Within DFT-PBEsol, NpP (Fm-3m) is found to have a C12 of 13.63 GPa, a C44 of 7.58 GPa, a largest local magnetic moment (spin contribution) of 3.134 Bohr magnetons and a Poisson's ratio (Voigt–Reuss–Hill average) of 0.346. Experiment gives it an ordered moment of 2.2 μB (for Np). Within DFT-PBEsol, monoclinic ReV (#11) (+4.5% shear strain between [010] and [100]) is found to have a density of states N(E) averaged over approximately E_F ± 0.2 eV of 0.604 states/eV per atom, an average v_F of 5.220 10⁵ m/s, a strain-induced change in total energy of 12.93 meV/atom and a shear stress of 6.742 GPa. Within DFT-PBEsol, trigonal Ge7Si2C3 (#156) is found to have a V/N of 16 A^3/atom. tetragonal NbTi2Ge2 (#127) was studied in hybrid DFT (HSE06), where its density of states N(E) averaged over approximately E_F ± 0.2 eV equals 0.365 states/eV per atom. In2SbAl2P5 (I-4m2) (on the lattice of In2GaAl2P5) was studied in optB86b-vdW, where its density of states N(E) averaged over approximately E_F ± 0.2 eV equals 0.254 states/eV per atom. tetragonal Cr3MnTe4 (#111) was studied in DFT (r2SCAN), where its density of states N(E) averaged over approximately E_F ± 0.2 eV equals 0.858 states/eV per atom, its spin polarisation near the Fermi level equals 13.62 %, its largest local magnetic moment (spin contribution) equals 4.180 Bohr magnetons and its orbital moment m_orb of the most strongly magnetic element equals 0.021 Bohr magnetons. Zr6CuGa2 (P-62m) was studied in DFT (r2SCAN), where its ΔE_f equals -0.4 eV per atom. Within DFT-PBEsol, hexagonal Sn2GeC (#187) is found to have a density of states N(E) averaged over approximately E_F ± 0.2 eV of 0.426 states/eV per atom. trigonal La2SiBr2 (#164) was studied in MVS, where its electron band mass equals 0.37 mₑ. Within DFT-PBEsol, cubic Cu5U (#216) is found to have a ΔE_f of 0.2 eV per atom. trigonal MoV2S4Se2 (#156) was studied in hybrid DFT (HSE06), where its calculated band gap E_g equals 0.0 eV. Within LDA (VWN)+SOC, rhombohedral Mo3NbTa2 (#166) (on the lattice of Hf2NbMo3) is found to have a density of states N(E) averaged over approximately E_F ± 0.2 eV of 0.849 states/eV per atom. tetragonal Mo2CdCaO8 (#82) was studied in SevenNet-l3i5 (machine-learned potential), where its arithmetic mean of the Voigt and Reuss shear moduli equals 22.56 GPa, its Hill Young's modulus E_H equals 61.88 GPa, its C11 equals 124.8 GPa, its C12 equals 59.05 GPa, its C13 equals 60.05 GPa and its C33 equals 113.8 GPa. rhombohedral NbBiSn2O6 (#146) was studied in rev-vdW-DF2, where its V/N equals 18 A^3/atom. tetragonal ordered ScRh2Sn0.5Ge0.5 (#129) was studied in HISS, where its V/N equals 15 A^3/atom. Within evGW0@r²SCAN, trigonal TiHf2SiC4 (#156) (P3m1 order with 30% unlike pairs) is found to have a calculated band gap E_g of 1.0 eV.